Simulation summary

orthorhombic silicon disulfide (Ibam, #72)
functional: revTPSS
remark: it relaxed far from the starting structure
computed electronic band gap: 3.53 eV

cubic HoIr intermetallic (Pm-3m, #221)
functional: revPBE
remark: 4f moments left out
m_spin(Ir): 0.00 Bohr magnetons

rhombohedral LiSn₂As₂ (lithium tin arsenide) (R-3m, #166)
functional: rVV10
ΔEf: -0.26 eV/atom

TiBr4 (Pa-3)
functional: r²SCAN+D3
length of lattice vector a: 11.162 Å
experiment: a = 11.258 Å (diffraction)